1. Hf2CoSi2 (space group C2/m), +1.5% biaxial strain in the (001) plane: PBEsol density of electronic states g(E) within roughly 0.2 eV on either side of the Fermi level 0.650 states/eV per atom, energy relative to the unstrained structure 7.499 meV/atom, mean biaxial stress (tension positive) 5.191 GPa
2. RuOCl2 (space group Immm): rVV10 density of electronic states g(E) within roughly 0.2 eV on either side of the Fermi level 0.264 states/eV per atom, Fermi-surface average of v_F 6.773 10⁵ m/s
3. TaLi5Zn4 (space group P4/mmm): LDA (remark: doubtful) density of electronic states g(E) within roughly 0.2 eV on either side of the Fermi level 0.466 states/eV per atom
4. Pb3HgS4 (space group P4/mmm): BLYP density of electronic states g(E) within roughly 0.2 eV on either side of the Fermi level 0.045 states/eV per atom
5. AlGaCo (space group P4_2/mmc), +1% strain applied along the [001] axis: PBEsol density of electronic states g(E) within roughly 0.2 eV on either side of the Fermi level 0.513 states/eV per atom, energy relative to the unstrained structure 1.311 meV/atom, σ (uniaxial, tension positive) 2.837 GPa
6. Al3Cd7 (space group C2/m): r2SCAN (remark: doubtful: the k-mesh, or the interpolation on it, may be too coarse) density of electronic states g(E) within roughly 0.2 eV on either side of the Fermi level 0.318 states/eV per atom
7. ErPtO2 (space group R-3m): TM (remark: doubtful) density of electronic states g(E) within roughly 0.2 eV on either side of the Fermi level 0.527 states/eV per atom, Fermi-surface average of v_F 3.011 10⁵ m/s, near-E_F spin polarization -18.39 %
8. Mg3NiMn2 (space group P4/mmm): vdW-DF-cx density of electronic states g(E) within roughly 0.2 eV on either side of the Fermi level 0.749 states/eV per atom, near-E_F spin polarization -57.40 %, maximum site-projected spin moment 3.210 Bohr magnetons
9. AlNiRhMn (space group Pmmm): HSE06 density of electronic states g(E) within roughly 0.2 eV on either side of the Fermi level 0.181 states/eV per atom, near-E_F spin polarization 50.86 %, maximum site-projected spin moment 4.063 Bohr magnetons
10. γ′-Co3Ti, -0.75% strain applied along the [111] axis: TASK (remark: doubtful) density of electronic states g(E) within roughly 0.2 eV on either side of the Fermi level 0.776 states/eV per atom, Fermi-surface average of v_F 2.987 10⁵ m/s, near-E_F spin polarization -91.18 %, maximum site-projected spin moment 1.262 Bohr magnetons
11. Sn8Ru (space group P-62m): AM05 density of electronic states g(E) within roughly 0.2 eV on either side of the Fermi level 0.536 states/eV per atom
12. Pt4MgCa (space group F-43m): r2SCAN-L density of electronic states g(E) within roughly 0.2 eV on either side of the Fermi level 0.791 states/eV per atom
13. HgCl2 (space group Fm-3m): LDA density of electronic states g(E) within roughly 0.2 eV on either side of the Fermi level 0.224 states/eV per atom, Fermi-surface average of v_F 1.976 10⁵ m/s
14. SnAgSr2 (space group P2_1/m): PBEsol density of electronic states g(E) within roughly 0.2 eV on either side of the Fermi level 0.625 states/eV per atom, arithmetic mean of the Voigt and Reuss shear moduli 16.68 GPa, E_Hill 42.67 GPa, Poisson's ratio (Voigt–Reuss–Hill average) 0.279, longitudinal wave speed c_L in a polycrystal 3.242 km s⁻¹, transverse sound velocity v_t of the polycrystalline aggregate 1.795 km s⁻¹
15. Pt2Ni3Co5 (space group Amm2): OFR2 density of electronic states g(E) within roughly 0.2 eV on either side of the Fermi level 0.998 states/eV per atom, near-E_F spin polarization -68.39 %, maximum site-projected spin moment 1.827 Bohr magnetons
16. ZrHf2O (space group Cc), (001)-plane biaxial strain: -0.5%: HISS density of electronic states g(E) within roughly 0.2 eV on either side of the Fermi level 0.200 states/eV per atom, energy relative to the unstrained structure 0.911 meV/atom, mean biaxial stress (tension positive) -1.710 GPa
17. orthorhombic CuGeO3 (space group Pmma), under +4.5% shear between [001] and [100]: OFR2 (remark: doubtful: the run may have ended in a false, metastable or unconverged electronic or spin state) density of electronic states g(E) within roughly 0.2 eV on either side of the Fermi level 0.555 states/eV per atom, maximum site-projected spin moment 0.000 Bohr magnetons
18. Co3CeB2 (space group P6/mmm), (0001)-plane biaxial strain: +1%: PBEsol density of electronic states g(E) within roughly 0.2 eV on either side of the Fermi level 0.602 states/eV per atom, energy relative to the unstrained structure 2.300 meV/atom, mean biaxial stress (tension positive) 3.221 GPa
19. Fe3Se4 (space group C2/m): PBEsol density of electronic states g(E) within roughly 0.2 eV on either side of the Fermi level 0.894 states/eV per atom, near-E_F spin polarization -20.45 %, maximum site-projected spin moment 1.168 Bohr magnetons [experimental value: ordered moment = 2.27 μB (monoclinic Cr3S4 type, powder, for Fe, 4.2 K, neutron diffraction)]
20. half-Heusler InLiGe: r2SCAN density of electronic states g(E) within roughly 0.2 eV on either side of the Fermi level 0.009 states/eV per atom, arithmetic mean of the Voigt and Reuss shear moduli 41.56 GPa, E_Hill 98.00 GPa, stiffness matrix element C11 99.21 GPa, stiffness matrix element C12 26.71 GPa, stiffness matrix element C44 45.53 GPa
21. GaInCo2Ir2Hf2 (space group P-4m2): r2SCAN density of electronic states g(E) within roughly 0.2 eV on either side of the Fermi level 0.586 states/eV per atom
22. GaIr2Sc (space group Fm-3m): mBEEF density of electronic states g(E) within roughly 0.2 eV on either side of the Fermi level 0.094 states/eV per atom
23. Al2Cu4Ni (space group R-3m), +2.4% strain applied along the [11-20] axis: r2SCAN+rVV10 density of electronic states g(E) within roughly 0.2 eV on either side of the Fermi level 0.355 states/eV per atom, energy relative to the unstrained structure 2.116 meV/atom, σ (uniaxial, tension positive) 2.530 GPa
24. RuNi3Al4 (space group P4/mmm): r2SCAN+SOC density of electronic states g(E) within roughly 0.2 eV on either side of the Fermi level 0.344 states/eV per atom